Computed values

BST50 in I4mm, Ni_Ti defect, 1 of 6 replaced
functional: PBE
lattice constant a: 5.593 Å
lattice constant c: 7.995 Å
mean distance from the doped site to its 5 nearest neighbours: 1.946 Å
change in volume per atom: -2.439 %

TiCo in Pm-3m
functional: PBEsol
remark: not the ground state
lattice constant a: 2.935 Å
density: 7.012 g/cm³
mean distance to the nearest neighbour: 2.542 Å
mean distance from Ti to its 8 nearest neighbours: 2.542 Å
experimental value: a = 2.986 Å (powder, X-ray diffraction)

CuBiOTe in P4/nmm, P substituting for Te, 1 in 8
functional: PBE
lattice constant a: 4.042 Å
lattice constant c: 9.641 Å
mean distance from the doped site to its 4 nearest neighbours: 2.357 Å
change in volume per atom: -1.827 %

HfTa3 in Cmmm
functional: PBEsol
lattice constant a: 3.303 Å
lattice constant b: 4.738 Å
lattice constant c: 9.474 Å
density: 16.16 g/cm³
mean distance to the nearest neighbour: 2.823 Å
shortest distance between two atoms: 2.802 Å

Sc2In2AlN5 in Imm2
functional: PBE
lattice constant a: 3.179 Å
lattice constant b: 4.587 Å
lattice constant c: 15.92 Å
density: 5.962 g/cm³
mean distance to the nearest neighbour: 2.201 Å
shortest distance between two atoms: 2.089 Å

VB, (110) film, about 8 Å thick
functional: PBE
lattice constant a: 3.029 Å
lattice constant b: 4.283 Å
mean distance to the nearest neighbour: 2.100 Å
height between the outermost atoms: 6.220 Å

wurtzite AlAs in P63mc, Pb substituting for Al, 25% Pb
functional: LDA
lattice constant a: 4.042 Å
lattice constant c: 7.006 Å
mean distance from the doped site to its 4 nearest neighbours: 2.768 Å
change in volume per atom: 10.24 %

Si3GeO8 in C2, B substituting for Si (site 1 of 2), 1 in 12
functional: r²SCAN
lattice constant a: 6.990 Å
lattice constant b: 6.971 Å
lattice constant c: 6.840 Å
mean distance from the doped site to its 4 nearest neighbours: 1.460 Å
change in volume per atom: -3.091 %

Be2BiI in P3m1
functional: PBEsol
lattice constant a: 4.134 Å
lattice constant c: 6.889 Å
density: 5.765 g/cm³
mean distance to the nearest neighbour: 2.466 Å
shortest distance between two atoms: 2.408 Å

cadmium oxide in Fm-3m
functional: LDA
lattice constant a: 4.640 Å
experimental value: a = 4.69 Å

ordered ZnTe0.25S0.75 in P-43m, Br_Te defect, 1 of 4 replaced
functional: PBE
lattice constant a: 5.634 Å
mean distance from the doped site to its 4 nearest neighbours: 2.709 Å
change in volume per atom: 0.196 %

monoclinic sodium hydroxide
functional: r²SCAN
lattice constant a: 3.380 Å
lattice constant b: 3.373 Å
lattice constant c: 5.721 Å
β of the conventional cell: 105.9 °